Task: estimate the PBE+U result for V$_6$LiO$_{15}$ in Cm, no. 8.
Answer: volume 13 Å^3/atom

Experimentally, HgO (Imm2) has a volume of 16.13 Å³/atom (diffraction).
Q: What does PW91 give for HgO in P6$_3$mc, no. 186?
A: The volume is 18 Å^3/atom.

Q: What does GGA-PBEsol give for V$_2$O$_2$Se in I4$_1$md, no. 109 (P = 3 GPa)?
A: The volume is 13 Å^3/atom.

Task: estimate the DFT-LDA result for Ni$_3$PdSi$_4$ in Pm, no. 6.
Answer: volume 12 Å^3/atom

Task: estimate the PET-OMat-S (machine-learned potential) result for ordered Mg$_{0.5}$Zn$_{0.5}$O in P3m1, no. 156.
Answer: volume 12 Å^3/atom

Task: estimate the GGA-PBEsol result for Sc3Ta3Al2N2 in Amm2 (+1% uniaxial strain along [100]).
Answer: volume 15 Å^3/atom

Task: estimate the DFT-LDA result for PbZnS$_2$ in P4mm, no. 99.
Answer: volume 21 Å^3/atom

Q: What does PET-OMat-S (machine-learned potential) give for LiFeS2 in C2/m?
A: The volume is 14 Å^3/atom.

As measured, unstrained NbSrO3 (Pnma) has a volume of 13.07 Å³/atom (diffraction).
Q: What does GGA-PBE give for cubic NbSrO$_3$ (under biaxial strain of -0.75% in the (110) plane)?
A: The volume is 13 Å^3/atom.

Q: What does optB88-vdW give for CuSbSe$_2$ in R3m, no. 160?
A: The volume is 27 Å^3/atom.

Q: What does r²SCAN give for ordered Ge$_{0.25}$Si$_{0.75}$O$_2$ in Fmm2, no. 42 (P = 12 GPa)?
A: The volume is 17 Å^3/atom.

Experimentally, unstrained Co5La (P6/mmm) has a volume of 14.96 Å³/atom (diffraction).
Task: estimate the CHGNet 0.3.0 (machine-learned potential) result for CaCu5-type Co$_5$La (under biaxial strain of +1% in the (0001) plane).
Answer: volume 15 Å^3/atom

Q: What does DFT-LDA give for RuPt2NiSi2 in R-3m?
A: The volume is 14 Å^3/atom.

Measurements on unstrained CoSi2 (Fm-3m) find a volume of 12.87 Å³/atom (diffraction).
Task: estimate the PET-MAD-S 1.6 (machine-learned potential) result for fluorite-type CoSi2 in Fm-3m (-1% uniaxial strain along [111]).
Answer: volume 12 Å^3/atom

Q: What does DFT-LDA give for ordered Hf$_{0.5}$Zr$_{0.5}$O$_2$ in P-4m2, no. 115?
A: The volume is 11 Å^3/atom.

Task: estimate the GFN1-xTB (tight binding) result for CSi7 in R3m.
Answer: volume 19 Å^3/atom

Task: estimate the GGA-PBEsol result for Ga2AlN3 in Cm (+4.5% biaxial strain in the (100) plane).
Answer: volume 12 Å^3/atom

Q: What does PET-OMAD-S (machine-learned potential) give for TaNb3P4 in C2 (+3% biaxial strain in the (010) plane)?
A: The volume is 16 Å^3/atom.

Q: What does PBE+D3 give for ordered CdS$_{0.5}$Se$_{0.5}$ in R-3m, no. 166 (under biaxial strain of +0.8% in the (0001) plane)?
A: The volume is 22 Å^3/atom.

Q: What does PET-OMAD-S (machine-learned potential) give for ordered Ta$_{0.5}$Nb$_{0.5}$P in Pmm2, no. 25 (12% unlike-species pairs, Pmm2 ordering)?
A: The volume is 16 Å^3/atom.

Q: What does GGA-PBEsol give for ordered In$_{0.5}$Ga$_{0.5}$P$_{0.75}$Sb$_{0.25}$ in Cmm2, no. 35 (Ima2 ordering)?
A: The volume is 25 Å^3/atom.

Experimentally, TiBaO3 (R3m) has a volume of 12.83 Å³/atom (diffraction).
Q: What does vdW-DF-cx give for rhombohedral TiBaO$_3$?
A: The volume is 13 Å^3/atom.

In the lab, unstrained AlFe (Pm-3m) shows a volume of 12.32 Å³/atom (diffraction).
Task: estimate the EAM (force field) result for CsCl-type AlFe (under biaxial strain of -0.8% in the (001) plane).
Answer: volume 13 Å^3/atom

As measured, unstrained TiCa2SiO6 (Fm-3m) has a volume of 10.17 Å³/atom (diffraction).
Q: What does rigid-ion Morse (force field) give for double perovskite TiCa$_2$SiO$_6$ (under biaxial strain of +1.5% in the (001) plane)?
A: The volume is 11 Å^3/atom.

Measurements on unstrained PtSe2 (P-3m1) find a volume of 20.18 Å³/atom (diffraction).
Task: estimate the vdW-DF-cx result for CdI2-type PtSe$_2$ (under biaxial strain of +1% in the (0001) plane).
Answer: volume 21 Å^3/atom

Q: What does GGA-PBEsol give for Ti$_2$WHfSi$_4$ in Pm, no. 6?
A: The volume is 15 Å^3/atom.

In the lab, unstrained TiO2 (Pbca) shows a volume of 10.72 Å³/atom (diffraction).
Q: What does GFN1-xTB (tight binding) give for brookite (TiO$_2$) (under uniaxial strain of -1.5% in the [010] direction)?
A: The volume is 10 Å^3/atom.

Task: estimate the r²SCAN result for VIrSr$_2$O$_6$ in I4/m, no. 87 (under biaxial strain of +3% in the (110) plane).
Answer: volume 12 Å^3/atom

When unstrained ZnSO4 (Pnma) is measured, the volume is 11.55 Å³/atom (diffraction).
Task: estimate the PET-OMAD-S+D3(BJ) (machine-learned potential) result for ZnSO$_4$ in Pnma, no. 62 (under uniaxial strain of +0.8% in the [010] direction).
Answer: volume 11 Å^3/atom

Q: What does GFN1-xTB (tight binding) give for ordered Si$_{0.5}$Sn$_{0.5}$ in P-3m1, no. 164?
A: The volume is 27 Å^3/atom.

Q: What does EAM (force field) give for Ni$_2$Fe$_3$ in C2/m, no. 12 (under biaxial strain of -2.4% in the (100) plane)?
A: The volume is 11 Å^3/atom.

Task: estimate the PET-MAD-S 1.6 (machine-learned potential) result for PdAg3Cu2Sn2 in Pm (+0.5% biaxial strain in the (100) plane).
Answer: volume 17 Å^3/atom